We ran DFT-r2SCAN on RuB2-type osmium diboride and found that its lattice parameter a is 2.877 Å, its cell length b is 4.684 Å and its lattice parameter c is 4.076 Å. In the lab, OsB2 (Pmmn) shows a = 4.684, b = 2.871, c = 4.075 Å (on the paper's own axes).
We ran HLE17 on Cu2CsI3 in Cmcm, orthorhombic (r2SCAN+rVV10 optimized structure) and found that its calculated Eg^dir is 3.06 eV.
When CsSCN in Pnma is calculated with PBE+D3, the ΔHf is -0.49 eV per atom. Experimentally, CsSCN (Pnma) has a formation enthalpy of -50 kcal/mol (298 K, thiocyanate).
We ran DFT (LDA) on Sn3Lu5 in P6_3/mcm, hexagonal and found that its lattice parameter a is 8.546 Å and its lattice parameter c is 6.188 Å.
When C1b NiMnSb is calculated with DFT-HSE06, the site-resolved spin magnetic moment of Mn is 4.16 Bohr magnetons and the site-resolved spin magnetic moment of Ni is 0.08 Bohr magnetons. When NiMnSb (F-43m) is measured, the ordered moment is 3.79 μB (for Mn, 15 K, polarized neutron scattering) and the ordered moment is 0.19 μB (for Ni, 15 K, polarized neutron scattering).
We ran r2SCAN+rVV10 on zinc-blende cadmium selenide in F-43m, cubic and found that its cohesive energy per atom is 2.74 eV per atom. As measured, CdSe (P63mc) has a cohesive energy of 2.46 eV per atom (Born-Haber cycle).
We ran HSE06+D3 on B1 cesium hydride and found that its atomic volume is 29.9 Å³ per atom. When CsH (Fm-3m) is measured, the volume is 32.40 Å³/atom (diffraction).
When YbNaS2 in R-3m, rhombohedral is calculated with DFT-PBE, the lattice parameter a is 3.964 Å and the lattice parameter c is 19.891 Å. As measured, it has a = 3.895, c = 19.831 Å (rhombohedral alpha-NaFeO2 delafossite, hexagonal setting, X-ray diffraction).
When cubic europium titanate is calculated with DFT-r2SCAN, the ΔHf is -3.47 eV per atom.
We ran optB88-vdW on cubic Laves phase cerium dialuminide and found that its G (polycrystalline average) is 44.1 GPa, its E_iso is 109 GPa, its orientation-averaged Poisson's ratio is 0.239, its elastic stiffness constant C11 is 143 GPa, its elastic stiffness constant C12 is 33.4 GPa and its elastic stiffness constant C13 is 33.4 GPa. Measurements on it find a Poisson's ratio of 0.168.
We ran BLYP on Gd(NO3)(OH)2 in P21 and found that its site-resolved spin magnetic moment of Gd is 6.84 Bohr magnetons.
When empressite (AgTe) is calculated with HSE06, corrected for spin-orbit coupling, the calculated Eg^dir is 0.72 eV. When it is measured, the band gap is 0.73 eV (orthorhombic).
When MgZn2-type Mn2Hf is calculated with BEEF-vdW, the ΔHf is -0.25 eV per atom. In experiments on it, the formation enthalpy is -61 kJ/mol (give or take 0.021, by direct synthesis calorimetry).
When trirutile-type magnesium tantalate is calculated with revPBE+D3, the static dielectric constant ε0 is 33.3. In the lab, it shows a static permittivity of 30.3 (ceramic, at microwave frequencies).
When rutile cobalt(II) fluoride is calculated with optB88-vdW, the atomic volume is 11.8 Å³ per atom. Experimentally, it has a volume of 11.68 Å³/atom (293 K, diffraction).
We ran PBE0 on antifluorite potassium selenide (r2SCAN+rVV10 optimized structure) and found that its calculated electronic band gap is 3.74 eV.